Simulation summary

r2SCAN run on monoclinic Y6Cu6InGe2 in C2/m, monoclinic finished: atomic volume = 20 Å^3/atom
sX-LDA run on cubic Hg2C in Fm-3m, cubic finished: calculated band-gap energy = 0.0 eV
GLLB-SC run on triclinic Ga2TeSe2 in P1, triclinic finished: harmonic mean of the directional hole effective masses = 0.371 m₀
BEEF-vdW run on monoclinic Cu3AuZn in C2/c, monoclinic (remark: doubtful: it includes the strain energy of another functional's geometry) finished: heat of formation = 0.0 eV atom⁻¹
GLLB-SC run on Hg2MgZnSe4 in Ama2 finished: conduction-band effective mass = 0.06 m₀
PBEsol run on trigonal InMnGaBr6 in P312, trigonal finished: calculated band-gap energy = 0.6 eV
LDA run on NiFe in R-3m (remark: doubtful: it includes the strain energy of another functional's geometry) finished: heat of formation = 0.1 eV atom⁻¹
r2SCAN+D3(BJ) run on C5H4N2O3S2 in P-1, -3.6% biaxial strain in the (001) plane finished: atomic volume = 11 Å^3/atom [measured: unstrained C5H4N2O3S2 (P-1): volume 11.38 Å³/atom (293 K, diffraction)]
HSE06 run on tetragonal UPtGa5 in P4/mmm, tetragonal (remark: doubtful: the cells may be in different spin or electronic states, so their differences needn't come from the stated change) finished: heat of formation = -0.7 eV atom⁻¹
OFR2 run on CdMnOS in Pmmn, spins up-down-up-down finished: net magnetic moment μ = 0.0 Bohr magnetons per atom
PBEsol run on rhombohedral Be2Cd3Se3Te2 in R3m, rhombohedral finished: heat of formation = -0.4 eV atom⁻¹
HSE03 run on trigonal BaYCu2Si2 in P-3m1, trigonal finished: calculated band-gap energy = 0.0 eV
r2SCAN run on tetragonal ScTiCoZn in P4mm, tetragonal finished: heat of formation = -0.4 eV atom⁻¹
r2SCAN run on rhombohedral La4Pb3 in R-3, rhombohedral (remark: doubtful) finished: atomic volume = 36 Å^3/atom [measured: La4Pb3 (I-43d): volume 33.81 Å³/atom (diffraction)]
PBEsol run on monoclinic Ca2NiI in P21/m, monoclinic finished: calculated band-gap energy = 0.0 eV
r2SCAN run on monoclinic C26H12Br4FeO2S12 in C2/c, monoclinic, (001) biaxial strain, ε = +2% finished: net magnetic moment μ = 0.1 Bohr magnetons per atom
HSE12 run on monoclinic Al2Ga3N3As2 in C2, monoclinic, +3% biaxial strain parallel to (001), zero out-of-plane strain finished: calculated band-gap energy = 2.0 eV
WC run on orthorhombic PdPtNi4B2 in Amm2, orthorhombic, +1.6% biaxial strain parallel to (001), zero out-of-plane strain finished: density of states within about 0.2 eV of the Fermi energy = 0.685 states/eV per atom
MS1 run on orthorhombic Ba3ZnO4 in Amm2, orthorhombic finished: heat of formation = -2.2 eV atom⁻¹
r2SCAN run on orthorhombic Co2Sn3Pb in Fmm2, orthorhombic finished: density of states within about 0.2 eV of the Fermi energy = 0.496 states/eV per atom, G_H = 52.65 GPa, E_VRH = 135.4 GPa, Poisson's ratio (Hill) = 0.286, polycrystalline longitudinal elastic wave velocity v_l = 4.169 km/s, aggregate shear-wave velocity V_S = 2.283 km/s
CHGNet 0.3.0 (machine-learned potential) run on monoclinic CoRu5Sn6 in C2/m, monoclinic, (001) biaxial strain, ε = +2.4% finished: atomic volume = 20 Å^3/atom
RS-DDH run on CdSiP2 chalcopyrite, (001) biaxial strain, ε = -0.75% finished: calculated band-gap energy = 2.0 eV [measured: unstrained CdSiP2 (I-42d): band gap 2.2 eV]
r2SCAN+SOC run on orthorhombic TiMoAs2 in Pmc21, orthorhombic finished: density of states within about 0.2 eV of the Fermi energy = 0.394 states/eV per atom
r2SCAN+D3(BJ) run on monoclinic C7H11NO4 in P21, monoclinic finished: lowest zone-centre optic mode frequency (negative when imaginary) = 39.00 cm⁻¹
RPA@r2SCAN run on rhombohedral BaTiO3 finished: heat of formation = -3.4 eV atom⁻¹ [measured: BaTiO3 (P4mm): formation enthalpy -1659.8 kJ/mol, or -3.4405 eV/atom (298 K)]
r2SCAN+D3(BJ) run on tetragonal Nb5O2 in I4/mmm, tetragonal finished: lowest zone-centre optic mode frequency (negative when imaginary) = 74.87 cm⁻¹
PET-MAD-S 1.6 (machine-learned potential) run on VB3 in R-3m, +1.6% uniaxial strain along [1-100], other dimensions held finished: strain energy E_s = 3.075 meV per atom, uniaxial tensile stress (negative in compression) = 7.890 GPa
PBEsol run on G-phase MnAl12, (001) biaxial strain, ε = -0.75% finished: atomic volume = 16 Å^3/atom
PET-OMat-S (machine-learned potential) run on monoclinic NaIn2GaI4 in P2/m, monoclinic finished: G_H = 6.58 GPa, E_VRH = 17.19 GPa, Poisson's ratio (Hill) = 0.306, polycrystalline longitudinal elastic wave velocity v_l = 2.329 km/s, aggregate shear-wave velocity V_S = 1.232 km/s, elastic Debye temperature θ_D = 120.2 K
r2SCAN run on Ti4FePd3 in P4/mmm finished: calculated band-gap energy = 0.0 eV
r2SCAN run on tetragonal Ga5P2AsSb2 in I-4m2, tetragonal finished: strong optical absorption onset E_onset at 10 μm⁻¹ = 1.954 eV, reflectivity at 589 nm = 38.23 %, real part of the complex refractive index at 589 nm = 4.137, imaginary part of the refractive index at 589 nm = 0.633, real part of the complex refractive index at 193 nm = 1.208, imaginary part of the refractive index at 193 nm = 2.605
PBEsol run on MoCu3Co2 in P-6m2 finished: density of states within about 0.2 eV of the Fermi energy = 0.993 states/eV per atom, spin polarisation near the Fermi level = -46.98 %, largest single-site spin moment (m_max) = 1.647 μ_B, orbital magnetic moment of the most magnetic element = 0.075 μ_B